Simulation summary

MoSeTe₃Ti (P3m1), under uniaxial strain of -4.5% in the [112̄0] direction by rev-vdW-DF2 => volume 25 A^3/atom
orthorhombic tridymite (silicon(IV) oxide) (C222₁), under uniaxial strain of +1.5% in the [010] direction by non-SCC DFTB (tight binding) => total energy per atom referenced to zero strain 0.765 meV/atom, uniaxial tensile stress (negative in compression) 1.229 GPa
CuGaTe2 (R3m) by optB88-vdW => volume 25 A^3/atom
MoSe₂ (molybdenum(IV) selenide), two-dimensional crystal by LAK => VBM depth below vacuum 5.6 eV
B₃O₁₀SbZn₄ (Cm) by HSE06@PBE => calculated minimum vertical band gap 4.245 eV
LaYO₃ (lanthanum yttriate) (P3̄m1) by GW (G₀W₀@PBEsol) => calculated energy gap 5.5 eV
ZrSSe (P3m1) by LDA => calculated energy gap 0.2 eV; vs measured: ZrSSe (alloy, P-3m1): band gap = 1.32 eV (optical absorption)
Co₄HfSi₄Ti (Cmmm) by GGA-PBE => volumetric mass density 7.272 g/cc, average nearest-neighbor distance ⟨dNN⟩ 2.353 Å, cell parameter a 5.223 Å, b-axis lattice constant 9.618 Å, c-axis lattice parameter 5.223 Å, average nearest-neighbor distance at the 16-coordinate Ti site 2.943 Å
ordered Sn₀.₈₇₅Si₀.₁₂₅ (P3m1) by r²SCAN => cell parameter a 4.540 Å, c-axis lattice parameter 14.89 Å, volumetric mass density 5.364 g/cc, average nearest-neighbor distance ⟨dNN⟩ 2.746 Å, minimum first-shell distance around Sn 2.604 Å, distance from Sn to its farthest first-shell neighbor 2.861 Å
hexagonal gallium mononitride by optB88-vdW => calculated minimum vertical band gap 1.685 eV; vs measured: band gap = 3.51 eV (wurtzite, 2 K)
Al₂GaInO₆ (Cm), +3% (100) biaxial strain by GGA-PBE => cell parameter a 12.12 Å, b-axis lattice constant 3.188 Å, c-axis lattice parameter 6.128 Å, volumetric mass density 4.849 g/cc, average nearest-neighbor distance ⟨dNN⟩ 1.881 Å, minimum first-shell distance around O 1.794 Å
Fe₃Nb₂Si₃Ta (Ima2) by GGA-PBE => maximum atom-resolved spin moment 1.510 μB